Q: What does LDA give for ZnHgSeTe (space group R3m) (remark: doubtful)?
A: The elastic stiffness coefficient c44 is 16.85 GPa, the Poisson's ratio (Voigt–Reuss–Hill average) is 0.358, the speed of sound (longitudinal, polycrystalline) is 3.262 km s⁻¹, the speed of sound (shear waves, polycrystal) is 1.535 km s⁻¹ and the elastic Debye temperature θ_D is 170.1 K.

Task: estimate the r2SCAN+rVV10 result for Pb2NI (space group R-3m).
Answer: density of states within about 0.2 eV of the Fermi energy 0.102 states/eV per atom

Task: estimate the PBE result for ScBAs2 (space group Cm) (+3% biaxial strain in the (001) plane).
Answer: longest Sc bond length in the first coordination shell 3.550 Å

Q: What does r2SCAN+rVV10 give for HfSnS4 (space group Cmmm) (remark: doubtful: it includes the strain energy of another functional's geometry)?
A: The formation energy per atom is -1.1 eV/atom.

Task: estimate the rVV10 result for ReMoSSe3 (space group P3m1).
Answer: magnetic moment per atom 0.0 μB per atom

Q: What does HSE03 give for NaLiTa2Se6 (space group Cmmm)?
A: The calculated energy band gap is 0.0 eV.

Q: What does PBE give for zinc-blende Sn0.5Ge0.5 (at 1.5 GPa) (remark: without LO-TO splitting)?
A: The top zone-centre optical mode is 225 cm^-1.

Experimentally, unstrained Co2P (Pnma) has a volume of 10.92 Å³/atom (diffraction).
Q: What does SevenNet-0 (machine-learned potential) give for Co2P (space group Pnma) (-1.5% uniaxial strain along [001])?
A: The mean atomic volume is 11 Å³/atom.

Q: What does r²SCAN give for ordered Si0.5Ge0.25Sn0.25 (space group R3m)?
A: The calculated E_g^dir is 0.270 eV.

Task: estimate the PBEsol result for a sheet of CuTe (+1.5% biaxial strain in its plane).
Answer: work function 4.5 eV

Task: estimate the PBE result for VIrSr2O6 (space group I4/m) (+2% (110) biaxial strain).
Answer: E(ε) − E(0) 8.232 meV atom⁻¹ and ⟨σ_∥⟩ (tension positive) 5.561 GPa

Task: estimate the PBE result for cubic BaSnO3 (space group Pm-3m) (started as Pm-3m) (remark: doubtful: it includes the strain energy of another functional's geometry).
Answer: formation energy per atom -2.1 eV/atom